{"compound": "rock-salt AgBr", "space_group": "Fm-3m", "system": "+0.5% biaxial strain in the (111) plane", "method": "HSE06", "calculated band gap [eV]": 2.01, "expt.": "unstrained AgBr (Fm-3m): band gap = 2.5 eV (powder, UV-vis diffuse reflectance)"}
{"compound": "Cd3ZnS3Se", "space_group": "Pm", "system": "+1.5% uniaxial strain along [010]", "method": "PBEsol", "calculated band gap [eV]": 1.09}
{"compound": "CuAu-type copper indium sulfide", "system": "under uniaxial strain of -1% in the [100] direction", "method": "r²SCAN", "calculated band gap [eV]": 0.32, "expt.": "unstrained CuInS2 (chalcopyrite, I-42d): band gap = 1.53 eV (300 K)"}
{"compound": "anti-La2O3-type Mg3Sb2", "method": "PBE", "remark": "doubtful: the gap is so narrow that the bands may be crossed or inverted", "calculated band gap [eV]": 0.11, "expt.": "band gap = 0.82 eV (hexagonal)"}
{"compound": "CdZnSSe", "space_group": "Pmm2", "method": "PBE", "calculated band gap [eV]": 1.01, "expt.": "Cd0.5Zn0.5S0.5Se0.5 (wurtzite, P63mc): band gap = 2.43 eV (film, 300 K, optical transmission)"}
{"compound": "Sn3Ge5", "space_group": "P-43m", "method": "PBE", "calculated band gap [eV]": 0.00}
{"compound": "ScGaSi2O7", "space_group": "C2", "system": "lattice parameters set to ScInSi2O7 values", "method": "PBEsol", "calculated band gap [eV]": 3.49}
{"compound": "SnSi3O8", "space_group": "Immm", "system": "+3% biaxial (010) strain at constant perpendicular cell length", "method": "HSE06", "calculated band gap [eV]": 4.64}
{"compound": "AlAsO4", "space_group": "P3121", "method": "WC", "calculated band gap [eV]": 3.63}
{"compound": "Zr2InC MAX phase", "system": "[0001] axis strained by -3%, remaining dimensions unchanged", "method": "PBEsol", "calculated band gap [eV]": 0.00}
{"compound": "AgLi2CuS2", "space_group": "P-6m2", "method": "PBEsol", "calculated band gap [eV]": 0.21}
{"compound": "zincblende magnesium sulfide", "method": "GW (G0W0@LDA)", "calculated band gap [eV]": 5.01}